Simulation summary

With PBEsol, we obtain for corundum-type In₂O₃ (remark: without LO-TO splitting) an ω_max(Γ) of 589 cm⁻¹. In experiments on it, the highest zone-centre phonon is 590 cm⁻¹ (the highest Raman-active mode, of Eg symmetry, at room temperature, by Raman scattering, on a powder).
With PET-OMat-S+D3(BJ) (machine-learned potential), we obtain for B20 CoSi in P213 (-1.5% biaxial strain in the (001) plane) (remark: without LO-TO splitting) an ω_max(Γ) of 472 cm⁻¹. Experiment gives unstrained CoSi (B20 cubic, P213) a highest zone-centre phonon of 423.4 cm⁻¹ (single crystal, 40 K, inelastic neutron scattering).